Computed values

## Li2B4O7 (I41cd)
DFT (r2SCAN) results
bulk modulus: 42 GPa

## BaZnP2O7 (P-1)
DFT-PBEsol results
ΔHf: -2.47 eV/atom

## β-LiAl (Fd-3m)
rVV10 results
lattice parameter a: 6.344 Å
experiment: a = 6.37 Å (NaTl type, 300 K)

## HT-LiCoO2
vdW-DF3-opt2 results
bulk modulus: 155 GPa
experiment: bulk modulus 141 GPa (layered rhombohedral (O3), powder, 300 K, high-pressure synchrotron XRD)